At the r²SCAN level, ZrSiC2 (space group R3m, No. 160) (ε_[0001] = +2.25%, uniaxial) shows an a of 3.291 angstrom, a unit-cell edge length c of 17.28 angstrom, a theoretical density of 4.406 g/cm3, a mean NN distance of 1.989 angstrom, a shortest Zr–X distance (X in the first shell) of 2.125 angstrom and a maximum first-shell Zr–neighbour separation r_max of 2.301 angstrom.

According to r2SCAN0, HfZrSiO6 (space group P2, No. 3) has a calculated Eg (direct) of 7.419 eV.

At the HSE level, NaF (space group P63/mmc, No. 194) shows a calculated VBM–CBM gap of 7.93 eV. Experiment gives NaF (NaCl structure, Fm-3m) a band gap of 11.6 eV.

According to PET-MAD-S 1.6 (machine-learned potential), VNb3Ta2N6 (space group P3m1, No. 156) (ε_[1-100] = +2%, uniaxial) has a volume per atom of 10.6 Å^3/atom.

At the HSE level, a sheet of H2FeO2 (-0.5% biaxial strain in its plane) shows a calculated VBM–CBM gap of 1.42 eV.

According to GGA-PBE, PdPtSi (space group F-43m, No. 216) has an a of 5.732 angstrom, a theoretical density of 11.63 g/cm3 and a mean NN distance of 2.482 angstrom.

According to LDA, Sn3GeSi2N8 (space group Pm, No. 6) (6 GPa) has an average electron effective mass of 0.31 m_e.

At the LDA level, α-MnSO4 (+0.75% (100) biaxial strain) shows an average electron effective mass of 1.89 m_e.

According to GGA-PBEsol, ordered Nb0.25Ta0.75Si (space group Pmm2, No. 25) (constrained to the ZrTa3Si4 lattice) has an electronic density of states near the Fermi level (within about 0.2 eV) of 0.413 states/eV per atom.

At the r²SCAN level, ordered Sn0.4Si0.1Ge0.5 (space group R3m, No. 160) shows a volume per atom of 27.3 Å^3/atom.

According to GGA-PBEsol, ZrCo2CaO6 (space group R32, No. 155) (remark: doubtful: the gap is so narrow that the bands may be inverted) has a hole effective mass (harmonic mean over directions) of 1.936 m_e.

According to PET-OMat-S+D3(BJ) (machine-learned potential), PbCsI2Br (space group Pmmm, No. 47) (relaxed from Pmmm) has a volume per atom of 44.8 Å^3/atom. In the lab, PbCsI2Br (P21/m) shows a volume of 48.16 Å³/atom (295 K, diffraction).

At the PBE0@PBE level, SnHfSrBaO6 (space group F-43m, No. 216) shows a calculated VBM–CBM gap of 6.62 eV.

At the r²SCAN level, Ba2SnPbO6 (space group P4/mmm) (at 8 GPa) shows an a of 4.143 angstrom, a unit-cell edge length c of 8.296 angstrom, a theoretical density of 8.123 g/cm3, a mean NN distance of 2.219 angstrom, a shortest Ba–X distance (X in the first shell) of 2.903 angstrom and a maximum first-shell Ba–neighbour separation r_max of 2.960 angstrom.

At the GGA-PBE level, TiSi (space group Cmmm, No. 65) (-3% (001) biaxial strain) shows a calculated VBM–CBM gap of 0.00 eV. In experiments on unstrained TiSi (Pnma), the band gap is 0 eV (metallic, no gap).

According to GGA-PBE, HfMg2SiO6 (space group R3, No. 146) has a formation enthalpy of -2.85 eV/atom.

At the GGA-PBEsol level, In3Sb (space group Pmm2, No. 25) (-3.6% (100) biaxial strain) shows a volume per atom of 26.3 Å^3/atom.

According to LDA, AlCuF4 (space group Cmmm, No. 65) has a formation enthalpy of -2.82 eV/atom.

According to optB86b-vdW, Al6NiCoRu4 (space group Cmmm, No. 65) (+2% (001) biaxial strain) has a net spin moment of 0.02 Bohr magnetons per atom.

At the AM05 level, SnTiPb2O6 (space group P4/mmm, No. 123) shows a calculated Eg (direct) of 1.863 eV.

At the PET-OMAD-S (machine-learned potential) level, Sr2CuCBr (space group P4/mmm, No. 123) shows a bulk modulus B0 of 51 GPa.

At the GGA-PBEsol level, Mg2Y (space group P6/mmm, No. 191) shows a volume per atom of 25.3 Å^3/atom. Experiment gives Mg2Y (P63/mmc) a volume of 25.47 Å³/atom (diffraction).

At the GGA-PBEsol level, Mg3SeTe2 (space group Imm2, No. 44) (+2.25% (010) biaxial strain) (remark: without LO-TO splitting) shows an ω_max(Γ) of 274 cm^-1.

According to SCAN, NbTiN2 (space group P4/mmm, No. 123) (ε_[001] = -0.8%, uniaxial) has an energy difference ΔE with respect to the unstrained lattice of 1.066 meV per atom and a uniaxial stress (+ tensile, − compressive) of -4.590 GPa.